Compound, Symmetry, Case, measured, Functional, Enthalpy of formation [eV atom⁻¹]
GeNCl, Pca2₁, -, -, rev-vdW-DF2, -0.51
Pt₃In₂Al intermetallic, P6/mmm, -, -, r2SCAN, -0.64
YCo3B2, P6/mmm, -, -, r2SCAN, -0.40
Mo₂Tc₃Ag₃Zn₄ intermetallic, P4/mmm, -, -, r2SCAN, 0.08
Li₂TiWO₆ (lithium titanium tungsten oxide), Pc, -, -, r2SCAN, -2.67
ordered ZrNI₀.₅Cl₀.₅, C2/m, -, -, r²SCAN+rVV10, -1.94
Pb₅PtS₄ (lead platinum sulfide), R-3m, no spin, -, r2SCAN, -0.51
K₂UO₄ (potassium uranium oxide), Pbam, -, "K2UO4 (I4/mmm): formation enthalpy -1920 kJ/mol (298.15 K, solution calorimetry)", r2SCAN, -2.84
Cs2S2, Pbam, -, -, r²SCAN+rVV10, -1.16
CaCu₄Al₈ intermetallic, I4/mmm, -, -, r²SCAN+rVV10, -0.28
Hf₂Mo₃Zn intermetallic, R-3m, -, -, r2SCAN, -0.11
low-temperature orthorhombic NaCN, Pmmn, -, NaCN (Fm-3m): formation enthalpy -87.5 kJ/mol (298 K), HSE06, -0.19
MgZr₂C (magnesium zirconium carbide), P6₃/mmc, -, -, r2SCAN, -0.53
PtZnGe (platinum zinc germanide), F-43m, -, -, r2SCAN, -0.40
Pd₂CdGa intermetallic, P4/mmm, -, -, r2SCAN, -0.56
ordered Zr₀.₅Ti₀.₅Ge, Cmcm, -, -, r2SCAN, -0.72
Ag₅Ba₂YS₆ (silver barium yttrium sulfide), C2/m, -, -, r2SCAN, -1.24
Cs2NaAlH6, Fm-3m, -, -, r²SCAN+rVV10, -0.36
AuBr₃ (gold bromide), I4/mcm, -, AuBr3 (P21/c): formation enthalpy -53.26 kJ/mol (298 K), r²SCAN+rVV10, -0.14
K₂LiScH₆ (potassium lithium scandium hydride), Fm-3m, -, -, HSE06+D3, -0.42
ZrSi2-type TiGe₂, -, -, -, r2SCAN, -0.41
Pb₂SbCl, R-3m, -, -, r²SCAN+rVV10, -0.56
Mg₄CuTl₅ intermetallic, P4/m, -, -, PBEsol, -0.01
Ba2CrO4F2, C2, -, -, r²SCAN+rVV10, -3.07
HgBr₂ (mercury bromide), Pbcn, -, HgBr2 (Cmc21): formation enthalpy -170.7 kJ/mol (298 K), r²SCAN+rVV10, -0.52
Sr3LaSbTe3, P4/mmm, -, -, r²SCAN+rVV10, -1.89
Rb₂Sn₂O₃ (rubidium tin oxide), R-3m, -, -, r²SCAN+rVV10, -1.62
BaSbTe3F, P4/nmm, -, -, r²SCAN+rVV10, -1.35
Cu2S, P4212, -, Cu2S (orthorhombic): formation enthalpy -79.5 kJ/mol (298 K), r²SCAN+D4, -0.17
K₂SnBi₂ intermetallic, Ibam, -, -, r²SCAN+rVV10, -0.36
Ti2InC, P63/mmc, -, -, r2SCAN, -0.78
LiInTe₂ (lithium indium telluride), P3m1, -, -, r²SCAN+rVV10, -0.64